monoclinic ordered W0.5Mo0.5S2 in Pc was studied in r²SCAN+D3(BJ), where its calculated minimum direct band gap equals 1.557 eV. Experimentally, W0.5Mo0.5S2 (alloy, P63/mmc) has a smallest direct gap of 1.92 eV (80 K, reflectance).
A neutral Ni vacancy defect (VNi) in tetragonal NiAgIn4 in P4/mmm (24-atom supercell, elemental reference states) was studied in DFT-PBEsol, where its E_form equals 0.77 eV.